DFT results

| Compound | Symmetry | System | Theory | Remark | Result | experimental value |
|---|---|---|---|---|---|---|
| C14 ZrMn2 | P6_3/mmc | nonmagnetic calculation | rSCAN | - | D(E) averaged from about 0.4 eV below to about 0.4 eV above EF 1.275 states/eV per atom | - |
| InB3O6 | C2 | - | PBEsol | - | me* 0.60 m₀ | - |
| InGaSe2 | R3m | - | MACE-MPA-0+D3(BJ) (machine-learned potential) | - | lowest optical-branch frequency at the BZ center (negative for an imaginary mode) 50.66 cm^-1 | - |
| TaVN2 | P3m1 | - | LDA | - | D(E) averaged from about 0.4 eV below to about 0.4 eV above EF 0.572 states/eV per atom | - |
| AgCu2Sb | R-3m | at 4.5 GPa | PBEsol+D3(BJ) | - | calculated bandgap energy 0.00 eV | - |
| NiZnSn2 | P-3m1 | P = 5 GPa | PBEsol | without LO-TO splitting | top zone-centre optical mode 264 cm^-1 | - |
| TiNbAl4 | Amm2 | - | PBE | - | cell volume per atom 16.1 Å³ per atom | - |
| Pt2SnSi | Pmc2_1 | - | PBE | - | cell volume per atom 18.1 Å³ per atom | - |
| SnS | Pnma | - | HSE06 | doubtful: the k-points may have missed a band edge, or a crossing of bands | calculated lowest direct band-gap energy E_dir 1.328 eV | smallest direct gap = 1.28 eV (orthorhombic puckered-layer (Pmcn), 300 K, polarized reflection/transmission) |
| HfSiSe | P4/nmm | +1% (001) biaxial strain | r2SCAN | - | calculated bandgap energy 0.00 eV | - |
| B5NP2As2 | R3m | - | PET-MAD-S 1.6 (machine-learned potential) | - | bulk elastic modulus 168 GPa | - |
| GaAl2B3N6 | P3m1 | - | rev-vdW-DF2 | - | formation energy -0.44 eV atom⁻¹ | - |
| TaSiC2 | P6_3mc | - | r2SCAN | doubtful: it includes the strain energy of another functional's geometry | formation energy -0.01 eV atom⁻¹ | - |
| Cd8SSe3Te4 | C2/m | - | PBEsol | - | cell volume per atom 24.3 Å³ per atom | - |
| GdRh3B | Pm-3m | ε_[001] = -1.2%, uniaxial | PBEsol | - | D(E) averaged from about 0.2 eV below to about 0.2 eV above EF 0.685 states/eV per atom; spin polarisation near the Fermi level 0.09 %; maximum local spin moment 6.806 μB; strain-induced change in total energy 2.130 meV atom⁻¹; uniaxial normal stress (compression negative) -3.887 GPa | - |
| InP | P-6m2 | - | PBE | - | cell volume per atom 22.0 Å³ per atom | InP (F-43m): volume = 25.03 Å³/atom (diffraction) |
| NbTe4 | P4/mcc | - | PET-OMAD-S (machine-learned potential) | - | bulk elastic modulus 36 GPa | - |
| Sr2SnS4 | Ama2 | ε_[100] = -2%, uniaxial | PET-OMAD-S (machine-learned potential) | - | strain-induced change in total energy 1.213 meV atom⁻¹; uniaxial normal stress (compression negative) -0.729 GPa | - |
| PbF2 | P4_12_12 | using the SnF2 cell parameters | PBEsol | - | mean distance to the closest neighbouring atom 2.340 Å; average of the 4 shortest interatomic distances from the Pb site 2.366 Å | - |
| H4NiO2BrCl | Cm | - | MS2 | doubtful | me* 2.00 m₀ | - |
| SrFeCO2 | P4/mmm | - | PBE | - | D(E) averaged from about 0.2 eV below to about 0.2 eV above EF 0.361 states/eV per atom; spin polarisation near the Fermi level -1.67 %; maximum local spin moment 2.040 μB | - |
| TiWAl2 | P4/mmm | - | PBE | - | Drude plasma energy ħω_p averaged over directions 4.886 eV; in-plane Drude plasma frequency 4.668 eV; intraband plasma frequency ωp (E ∥ c) 5.294 eV; (ρλ)_avg over directions 10.81 10⁻¹⁶ Ω m²; ρ0λ within the basal plane 11.13 10⁻¹⁶ Ω m²; ρλ along the c-axis 10.23 10⁻¹⁶ Ω m² | - |
| Sn5CdO6 | Pmm2 | -1% (001) biaxial strain | PBE+D3(BJ) | - | calculated bandgap energy 0.00 eV | - |
| AuGe2 | Fm-3m | - | PBEsol | - | calculated bandgap energy 0.00 eV | - |